Computed values

the sodium antimonide NaSb (P2_1/c, no. 14) was studied in MS2, where its energy of formation equals -0.34 eV per atom. As measured, NaSb (P21/c) has a formation enthalpy of -66.2 kJ/mol (at 298 K). NaIn(TeO3)2 (Pbca) was studied in revTPSS, where its energy of formation equals -1.35 eV per atom. V6O13 (C2/m) was studied in LDA, where its energy of formation equals -2.67 eV per atom. Experimentally, it has a formation enthalpy of -1062 kcal/mol (298 K). chalcopyrite silver thioaluminate was studied in PBE, where its energy of formation equals -0.76 eV per atom. Within SCAN, the potassium sodium tin selenide K3NaSn3Se8 (P4/nbm, no. 125) is found to have an energy of formation of -0.88 eV per atom. Within r2SCANh, c-boron monoarsenide is found to have an energy of formation of -0.12 eV per atom. L12 Pd3Sn (Pm-3m) was studied in r2SCAN+rVV10, where its energy of formation equals -0.53 eV per atom. Cu3Au-type Rh3Hf was studied in r2SCAN+D4, where its energy of formation equals -0.76 eV per atom. Within SCAN, hafnium germanate (HfGeO4) (I4_1/a, no. 88) is found to have an energy of formation of -2.80 eV per atom. Fe2Mo3O8 (P63mc) was studied in BEEF-vdW, where its energy of formation equals -1.64 eV per atom. Within revPBE+D3, perovskite rubidium trifluoromanganate is found to have an energy of formation of -2.55 eV per atom. B2 AgSc was studied in rVV10, where its energy of formation equals -0.28 eV per atom. In the lab, AgSc (Pm-3m) shows a formation enthalpy of -52.5 kJ/mol.